First-principles data

Q: What does OFR2 give for SrYAl4 (space group F-43m) (+1% biaxial strain in the (110) plane)?
A: The average volume per atom is 22 Å3/atom.

Task: estimate the EAM (force field) result for Mg1 Ti1 Zr2 (space group P4/mmm, No. 123).
Answer: average volume per atom 21 Å3/atom

Task: estimate the HISS+SOC result for Ca4PAsI2 (space group P2/m).
Answer: average volume per atom 31 Å3/atom

Q: What does r²SCAN give for Ga1 In1 Li2 Te4 (space group I4̄2m, No. 121)?
A: The average volume per atom is 31 Å3/atom.

Q: What does GGA-PBEsol give for Cu6 Mo1 Ti2 (space group P6/mmm, No. 191)?
A: The average volume per atom is 13 Å3/atom.

Task: estimate the r2SCAN+rVV10 result for InGa3As3N (space group Pm).
Answer: average volume per atom 20 Å3/atom

Q: What does HSE12s+SOC give for Mo2 N1 (space group P6₃/mmc, No. 194)?
A: The average volume per atom is 12 Å3/atom.
When Mo2 N1 (I41/amd) is measured, the volume is 11.76 Å³/atom (diffraction).

Q: What does LDA give for Al2 As2 B1 P1 (space group P3m1, No. 156) (under biaxial strain of -1% in the (0001) plane)?
A: The average volume per atom is 18 Å3/atom.

Task: estimate the r2SCAN+D3(BJ) result for S4 Ti1 Zr1 (space group P2/m, No. 10).
Answer: average volume per atom 21 Å3/atom

Q: What does rVV10 give for Zr6Se3S (space group Amm2)?
A: The average volume per atom is 22 Å3/atom.

Q: What does PET-OMAD-S (machine-learned potential) give for P1 Rh1 S1 (space group P2₁3, No. 198)?
A: The average volume per atom is 15 Å3/atom.

Task: estimate the r²SCAN result for chalcopyrite ZnSnSb₂.
Answer: average volume per atom 32 Å3/atom

Q: What does LDA give for In3 Pd2 Pt1 (space group P3̄m1, No. 164)?
A: The average volume per atom is 17 Å3/atom.

Q: What does GGA-PBEsol give for Zn2GeO4 (space group I-42d)?
A: The average volume per atom is 12 Å3/atom.
Experiment gives Zn2GeO4 (R-3) a volume of 13.41 Å³/atom (diffraction).

Task: estimate the r²SCAN result for Mn1 O2 Se2 Sr2 Zn1 (space group Cm, No. 8).
Answer: average volume per atom 21 Å3/atom

Q: What does GGA-PBEsol give for Lu2Zr2Se7 (space group Fd-3m)?
A: The average volume per atom is 26 Å3/atom.

Task: estimate the PET-OMAD-S (machine-learned potential) result for Cd1 Li1 Rb1 S1 Se1 (space group C222₁, No. 20).
Answer: average volume per atom 25 Å3/atom

Q: What does GGA-PBEsol give for TiNb2Si6 (space group C222)?
A: The average volume per atom is 14 Å3/atom.

Task: estimate the GGA-PBEsol result for Cs1 I3 Zn1 (space group Cmc2₁, No. 36) (remark: doubtful: it relaxed to a cell whose proportions differ from the given one's by over 8%).
Answer: average volume per atom 42 Å3/atom

Task: estimate the HSE result for As4 Ba3 Cd2 Cu2 (space group P3̄m1, No. 164).
Answer: average volume per atom 26 Å3/atom

Q: What does GGA-PBEsol give for Ca1 H2 (space group Fm3̄m, No. 225)?
A: The average volume per atom is 13 Å3/atom.
When Ca1 H2 (Pnma) is measured, the volume is 12.23 Å³/atom (293 K, diffraction).

Q: What does r²SCAN give for Bi1 Ca2 Cd1 Sb1 (space group Cmc2₁, No. 36)?
A: The average volume per atom is 31 Å3/atom.

Q: What does r²SCAN give for Cs1 Li1 Na1 P1 (space group R3m, No. 160)?
A: The average volume per atom is 31 Å3/atom.

Q: What does HSE give for Cs4Na4Po3Te (space group I4mm)?
A: The average volume per atom is 43 Å3/atom.